## Sr2IBrF2 [P4mm, no. 99]
HSE06 results
calculated direct band gap: 5.74 eV
calculated Eg (with SOC): 5.40 eV
calculated minimum direct band gap with spin-orbit coupling: 5.40 eV

## KBiMnBr6 [P-31c, no. 163]
HSE06 results
calculated direct band gap: 4.31 eV
calculated Eg (with SOC): 3.31 eV

## Fr2NaCoF6 [C2/m]
HSE06 results
calculated direct band gap: 3.97 eV
calculated Eg (with SOC): 3.89 eV

## CrN [P6_3/mmc, no. 194]
HSE06 results
calculated direct band gap: 2.46 eV

## 57R-SiC
HSE06 results
calculated direct band gap: 3.94 eV
calculated Eg (with SOC): 2.73 eV
experiment: SiC (3C, F-43m): smallest direct gap = 6.0 eV (298 K); SiC (α, P63mc): band gap = 3.1 eV (0 K)

## SrY2Si2S8 [Cc, no. 9]
HSE06 results
calculated direct band gap: 3.85 eV
calculated Eg (with SOC): 3.83 eV

## Bi2Si2O7 [C2/m, no. 12]
HSE06 results
calculated direct band gap: 3.54 eV
calculated Eg (with SOC): 3.00 eV
calculated minimum direct band gap with spin-orbit coupling: 3.05 eV

## KAuUSe3 [Cmcm, no. 63]
r2SCAN+rVV10 results
calculated direct band gap: 0.69 eV
calculated Eg (with SOC): 0.25 eV

## Cs2RbAu3Bi2 [R-3m, no. 166]
HSE06 results
calculated direct band gap: 1.85 eV
calculated Eg (with SOC): 1.31 eV
calculated minimum direct band gap with spin-orbit coupling: 1.80 eV

## Rb2YbMgAs2 [P-4m2, no. 115]
HSE06 results
calculated direct band gap: 1.26 eV
calculated Eg (with SOC): 0.72 eV
calculated minimum direct band gap with spin-orbit coupling: 0.77 eV

## C18H6F18N2 [P-1]
r2SCAN+rVV10 results
calculated direct band gap: 3.45 eV

## SbOF3 [Immm]
HSE06 results
calculated direct band gap: 4.21 eV
calculated Eg (with SOC): 3.76 eV
calculated minimum direct band gap with spin-orbit coupling: 4.22 eV

## Sc2(CN2)3 [C2/m, no. 12]
HSE06 results
calculated direct band gap: 3.31 eV
calculated Eg (with SOC): 2.90 eV

## Li6OsO6 [R-3, no. 148]
r²SCAN results
calculated direct band gap: 0.21 eV
calculated Eg (with SOC): 0.20 eV

## Ba2CeTa2N6 [I4/mmm]
HSE06 results
calculated direct band gap: 1.92 eV
calculated Eg (with SOC): 1.61 eV
calculated minimum direct band gap with spin-orbit coupling: 1.88 eV

## RbKNaBi [P6_3mc, no. 186]
HSE06 results
calculated direct band gap: 0.39 eV
calculated Eg (with SOC): 0.00 eV

## K2DyBiTe4 [P2/m, no. 10]
r2SCAN+rVV10 results
remark: 4f levels left out
calculated direct band gap: 1.99 eV

## Lu(OH)Se [P21/m]
r²SCAN results
calculated direct band gap: 3.24 eV

## C7H7N5O2S [P-1, no. 2]
HSE06 results
calculated direct band gap: 4.85 eV
calculated Eg (with SOC): 4.78 eV

## Rb2Co3S4 [Ibam, no. 72]
HSE06 results
calculated direct band gap: 2.82 eV

## TiFe3Si2 [P-3m1, no. 164]
HSE06 results
calculated direct band gap: 1.27 eV
calculated Eg (with SOC): 1.22 eV

## La4Co3RuO12 [P-1, no. 2]
HSE06 results
calculated direct band gap: 1.77 eV

## Tl3TmSc2Se6 [C2/m, no. 12]
HSE06 results
remark: 4f levels left out
calculated direct band gap: 1.78 eV
calculated Eg (with SOC): 1.10 eV
calculated minimum direct band gap with spin-orbit coupling: 1.61 eV

## C12H8N4NiO2 [P21/c]
r2SCAN+rVV10 results
calculated direct band gap: 2.04 eV

## TeO3 [C2/m, no. 12]
GW (G0W0@r2SCAN) results
calculated direct band gap: 4.95 eV
Z_VBM: 0.77
spectral weight of the quasiparticle peak at the CBM: 0.82
calculated Eg (with SOC): 4.77 eV
calculated minimum direct band gap with spin-orbit coupling: 4.95 eV
experiment: TeO3 (R-3c): band gap = 3.1 eV (reanalysis of a published diffuse reflectance spectrum)

## Tl2YbP4O12 [I-4, no. 82]
HSE06 results
calculated direct band gap: 1.67 eV
calculated Eg (with SOC): 0.73 eV
calculated minimum direct band gap with spin-orbit coupling: 0.73 eV

## CsNi(CN)2Cl [I4/mmm, no. 139]
HSE06 results
calculated direct band gap: 4.19 eV

## Sr4IrO6 [R-3c]
HSE06 results
calculated direct band gap: 1.45 eV

## CsH2F3 [P2_12_12_1, no. 19]
HSE06 results
calculated direct band gap: 9.26 eV
calculated Eg (with SOC): 9.25 eV

## CsKPH [P3m1, no. 156]
HSE06 results
calculated direct band gap: 2.35 eV
calculated Eg (with SOC): 1.98 eV

## KAsO3 [Pbcn, no. 60]
r²SCAN results
calculated direct band gap: 4.12 eV

## Cs3CoCl7 [P2_1/c, no. 14]
HSE06 results
calculated direct band gap: 1.30 eV